First-principles data

- CoSi in P213, on the lattice of VSi: PBEsol Hill-averaged shear modulus GH 52.25 GPa, Young's modulus (Voigt–Reuss–Hill average) 92.86 GPa, second-order elastic constant C11 69.05 GPa, second-order elastic constant C12 3.45 GPa, second-order elastic constant C44 71.38 GPa, Poisson's ratio (Voigt–Reuss–Hill average) -0.111; vs experiment: unstrained CoSi (P213): C11 345.3 GPa (single crystal, 300 K), C12 133.2 GPa (single crystal, 6.5 K, sound velocities), C44 115.9 GPa (single crystal, 300 K)
- Rb₂BaCd₂S₄ in C2/m, no. 12: PET-MAD-S 1.6 (machine-learned potential) Hill-averaged shear modulus GH 9.34 GPa, Young's modulus (Voigt–Reuss–Hill average) 23.65 GPa, Poisson's ratio (Voigt–Reuss–Hill average) 0.265, aggregate compressional wave velocity VP 2.733 km/s, transverse sound velocity vt of the polycrystalline aggregate 1.544 km/s, elastic Debye temperature θD 162.5 K
- Ti₄FeAl₅ in P4/mmm, no. 123: PET-OMat-S (machine-learned potential) Hill-averaged shear modulus GH 70.49 GPa, Young's modulus (Voigt–Reuss–Hill average) 175.8 GPa, second-order elastic constant C11 190.4 GPa, second-order elastic constant C12 71.00 GPa, second-order elastic constant C13 90.28 GPa, second-order elastic constant C33 158.4 GPa
- MgTi₃Co₄ in R3̄m, no. 166: SevenNet-0 (machine-learned potential) Hill-averaged shear modulus GH 38.95 GPa, Young's modulus (Voigt–Reuss–Hill average) 105.5 GPa, second-order elastic constant C11 203.3 GPa, second-order elastic constant C12 115.7 GPa, second-order elastic constant C13 86.35 GPa, second-order elastic constant C33 137.3 GPa
- Sc6Ru3Au2 in Immm: PET-OMat-S (machine-learned potential) Hill-averaged shear modulus GH 36.17 GPa, Young's modulus (Voigt–Reuss–Hill average) 97.65 GPa, Poisson's ratio (Voigt–Reuss–Hill average) 0.350, aggregate compressional wave velocity VP 4.498 km/s, transverse sound velocity vt of the polycrystalline aggregate 2.161 km/s, elastic Debye temperature θD 271.8 K
- MgZn₇S₅Se₃ in P3m1, no. 156: SevenNet-0 (machine-learned potential) Hill-averaged shear modulus GH 25.51 GPa, Young's modulus (Voigt–Reuss–Hill average) 67.44 GPa, second-order elastic constant C11 98.81 GPa, second-order elastic constant C12 49.16 GPa, second-order elastic constant C13 39.80 GPa, second-order elastic constant C33 112.6 GPa
- Al2B6N5P3 in P3m1: PBEsol Hill-averaged shear modulus GH 137.6 GPa, Young's modulus (Voigt–Reuss–Hill average) 339.0 GPa, second-order elastic constant C11 385.2 GPa, second-order elastic constant C12 130.0 GPa, second-order elastic constant C13 74.49 GPa, second-order elastic constant C33 582.2 GPa
- SrCu₂O₄ in I4₁/a, no. 88: SevenNet-0 (machine-learned potential) Hill-averaged shear modulus GH 34.35 GPa, Young's modulus (Voigt–Reuss–Hill average) 93.06 GPa, second-order elastic constant C11 135.7 GPa, second-order elastic constant C12 68.18 GPa, second-order elastic constant C13 87.84 GPa, second-order elastic constant C33 255.5 GPa
- La₃Hg₃Sb₄ in I4̄3d, no. 220: PET-OMat-S (machine-learned potential) Hill-averaged shear modulus GH 11.21 GPa, Young's modulus (Voigt–Reuss–Hill average) 31.52 GPa, second-order elastic constant C11 65.47 GPa, second-order elastic constant C12 50.64 GPa, second-order elastic constant C44 14.80 GPa, Poisson's ratio (Voigt–Reuss–Hill average) 0.406
- Eu₂Zn₇Al in P4̄m2, no. 115: SevenNet-0 (machine-learned potential) Hill-averaged shear modulus GH 11.92 GPa, Young's modulus (Voigt–Reuss–Hill average) 33.21 GPa, second-order elastic constant C11 58.74 GPa, second-order elastic constant C12 41.34 GPa, second-order elastic constant C13 50.75 GPa, second-order elastic constant C33 78.27 GPa
- KAuTeSe₂ in C2/c, no. 15: r2SCAN Hill-averaged shear modulus GH 4.84 GPa, Young's modulus (Voigt–Reuss–Hill average) 13.18 GPa, Poisson's ratio (Voigt–Reuss–Hill average) 0.362, aggregate compressional wave velocity VP 2.005 km/s, transverse sound velocity vt of the polycrystalline aggregate 0.931 km/s
- CoPd₅ in Cmmm, no. 65: EAM (force field) Hill-averaged shear modulus GH 57.96 GPa, Young's modulus (Voigt–Reuss–Hill average) 158.8 GPa, Poisson's ratio (Voigt–Reuss–Hill average) 0.369, aggregate compressional wave velocity VP 4.931 km/s, transverse sound velocity vt of the polycrystalline aggregate 2.244 km/s, elastic Debye temperature θD 310.9 K
- CuHgTlTe₃ in Cm, no. 8: LDA Hill-averaged shear modulus GH 16.79 GPa, Young's modulus (Voigt–Reuss–Hill average) 45.13 GPa, Poisson's ratio (Voigt–Reuss–Hill average) 0.344, aggregate compressional wave velocity VP 3.070 km/s, transverse sound velocity vt of the polycrystalline aggregate 1.496 km/s, elastic Debye temperature θD 158.6 K
- Al₃Y₃AgCuCd in P6̄, no. 174: PET-MAD-S 1.6 (machine-learned potential) Hill-averaged shear modulus GH 37.16 GPa, Young's modulus (Voigt–Reuss–Hill average) 94.88 GPa, second-order elastic constant C11 111.0 GPa, second-order elastic constant C12 38.15 GPa, second-order elastic constant C13 60.65 GPa, second-order elastic constant C33 96.30 GPa
- RbTlHg₂Sb₂ in P3̄m1, no. 164: r2SCAN Hill-averaged shear modulus GH 12.76 GPa, Young's modulus (Voigt–Reuss–Hill average) 32.86 GPa, second-order elastic constant C11 66.02 GPa, second-order elastic constant C12 37.68 GPa, second-order elastic constant C13 13.37 GPa, second-order elastic constant C33 21.79 GPa
- BiAt₃ in R3̄, no. 148: PET-MAD-S 1.6+D3(BJ) (machine-learned potential) Hill-averaged shear modulus GH 6.03 GPa, Young's modulus (Voigt–Reuss–Hill average) 15.69 GPa, second-order elastic constant C11 25.27 GPa, second-order elastic constant C12 8.89 GPa, second-order elastic constant C13 9.30 GPa, second-order elastic constant C33 15.90 GPa